First-principles data

## PbPo [Fm-3m, cubic]
r2SCAN+rVV10 results
volume per atom: 36 Å³ per atom
expt.: volume = 35.77 Å³/atom (diffraction)

## Cd3AgRb4F12 [Im-3m, cubic]
r²SCAN results
volume per atom: 17 Å³ per atom

## Ta2Mo [Cmcm]
r²SCAN results
volume per atom: 17 Å³ per atom

## SrGaNpO6 [P-31c]
r²SCAN results
volume per atom: 15 Å³ per atom